Calculated properties

When the (11-20) surface plane of Al4CoRu (R-3m, no. 166) (d_slab = 4.1 Å) is calculated with GGA-PBE, the γ_surf is 1.45 J/m^2.
We ran PW91 on a neutral Nb-on-Al antisite in Nb3AlC2 (P63/mmc) (48-atom cell) and found that its electronic density of states near the Fermi level (within about 0.4 eV) is 0.356 states/eV per atom.
We ran GGA-PBE on anatase-type O2Zr and found that its volume is 14.7 Å^3/atom. Experiment gives O2Zr (P21/c) a volume of 11.70 Å³/atom (diffraction).
We ran GGA-PBEsol on a neutral Ge vacancy (site 3 of 3) in Sn4SiGe3 (Pm) (32-atom cell) and found that its electronic density of states near the Fermi level (within about 0.4 eV) is 0.263 states/eV per atom.
We ran PBE+D3 on 2H-AlP and found that its calculated E_g (direct) is 2.404 eV. When AlP (F-43m) is measured, the smallest direct gap is 3.56 eV (300 K).
When AlGa3In4N8 (Cm, no. 8) is calculated with PBEsol+D3(BJ), the calculated largest E_g near the Fermi energy is 0.633 eV and the calculated ε(lowest unoccupied) − ε(highest occupied) is 0.633 eV.
We ran GGA-PBE on the (100) surface plane of C54 Ge2Ti (Fddd, no. 70) (d_slab = 3.8 Å) and found that its mean NN distance is 2.541 Å, its vertical distance between the film's topmost and bottommost nuclei is 2.444 Å and its min. internuclear distance is 2.454 Å.
We ran LDA on a two-dimensional (2D) nanosheet of MoPdSe6Ti (Cm, no. 8) (number of layers: 1) (remark: doubtful) and found that its work function φ is 5.46 eV.
We ran rev-vdW-DF2 on BrPPt (P3m1, no. 156) and found that its electronic density of states near the Fermi level (within about 0.4 eV) is 0.180 states/eV per atom.
We ran GGA-PBE on the (10-10) surface of hcp Hf (P63/mmc) (13.7 Å film) and found that its electronic density of states near the Fermi level (within about 0.2 eV) is 1.165 states/eV per atom.
We ran GGA-PBEsol on the (100) surface plane of SiTi (Cmmm, no. 65) (d_slab = 5.4 Å) and found that its work function φ is 3.99 eV.
When Au5CuSn6 (R-3) is calculated with SevenNet-l3i5 (machine-learned potential), the G_Hill is 15.10 GPa, the Hill Young's modulus E_H is 42.33 GPa, the elastic stiffness constant C11 is 89.07 GPa, the elastic stiffness constant C12 is 62.61 GPa, the elastic stiffness constant C13 is 60.04 GPa and the elastic stiffness constant C33 is 99.16 GPa.
When GaAl4AsP4 (I-4) is calculated with GGA-PBE, the orientationally averaged effective hole mass (harmonic average) is 0.305 mₑ.
When CoFeSi4 (R-3m, no. 166) is calculated with GGA-PBE, the cell parameter a is 3.802 Å and the c lattice constant is 18.59 Å.
When P_C (site 3 of 3) in C6SiSn5 (P31m, no. 157) (substituted fraction x = 1/18) is calculated with GGA-PBE (remark: doubtful: it includes the strain energy of another functional's geometry), the ΔE_sub is 0.76 eV.
We ran GGA-PBEsol on the (110) surface plane of As2PdPtSr (P4/nmm, no. 129) (d_slab = 4.4 Å) and found that its electronic density of states near the Fermi level (within about 0.2 eV) is 0.591 states/eV per atom.